When Nb3Sb in Pm-3n is calculated with DFT-r2SCAN, the volume is 18.4 Å³/atom. In experiments on Nb3Sb (Pm-3n), the volume is 18.19 Å³/atom (diffraction). We ran DFT-r2SCAN on Ni21Mo2B7 in Fm-3m and found that its volume is 9.5 Å³/atom. When iridium oxide in P-3m1 is calculated with DFT-r2SCAN, the volume is 12.1 Å³/atom. Experimentally, IrO2 (P42/mnm) has a volume of 10.68 Å³/atom (diffraction). We ran DFT-r2SCAN on Hg4Zr5C2N2 in P-3m1 and found that its volume is 16.5 Å³/atom. When Mo3Li2Se4 in P1 is calculated with DFT-r2SCAN, the volume is 18.8 Å³/atom. When Si4N5 in C2/m is calculated with DFT-PBEsol, the volume is 11.5 Å³/atom. When W11CrAl8O48 in P2 is calculated with DFT-r2SCAN, the volume is 15.3 Å³/atom. When sulfur hexafluoride in P-3m1 is calculated with r2SCAN+rVV10, the volume is 11.9 Å³/atom. Experiment gives it a volume of 12.78 Å³/atom (diffraction). We ran DFT-r2SCAN on RuThC2 in P41 and found that its volume is 14.6 Å³/atom. We ran r2SCAN+rVV10 on Al4Sb3As in P-43m and found that its volume is 27.5 Å³/atom. When Al7ZnMgLi3Sb4Te8 in P1 is calculated with r2SCAN+rVV10, the volume is 29.6 Å³/atom. When BiLa4Se3 in Pmmm is calculated with r2SCAN+rVV10, the volume is 30.2 Å³/atom. We ran DFT-r2SCAN on Pr2O2CN2 in P-3m1 and found that its volume is 16.2 Å³/atom. We ran DFT-HSE06 on AgNaGeF6 in P321 and found that its volume is 14.9 Å³/atom. When Fe2PtB2 in Cmmm is calculated with DFT-r2SCAN, the volume is 9.9 Å³/atom. When Cu2Li4SbP in Pmn21 is calculated with DFT-r2SCAN, the volume is 19.1 Å³/atom. We ran r2SCAN+rVV10 on Li2Mg3Hg3SiS9 in Cm and found that its volume is 22.3 Å³/atom. We ran DFT-r2SCAN on arsenic(V) oxide in Pnma and found that its volume is 12.0 Å³/atom. Experiment gives As2O5 (P212121) a volume of 12.07 Å³/atom (diffraction). We ran DFT-r2SCAN on Pr7BiO8I8 in P4mm and found that its volume is 27.0 Å³/atom. We ran DFT-r2SCAN on CaGdAlO4 in Cmcm and found that its volume is 11.4 Å³/atom. We ran r2SCAN+rVV10 on Al5Lu2GdO12 in I41/acd and found that its volume is 10.6 Å³/atom. When Ti3AlN4 in Pm-3m is calculated with DFT-r2SCAN, the volume is 9.3 Å³/atom. When TaLiB3 in R-3m is calculated with DFT-r2SCAN, the volume is 10.3 Å³/atom. When Sn5Ca10Ba4Cs5As4 in P4mm is calculated with r2SCAN+rVV10, the volume is 38.9 Å³/atom.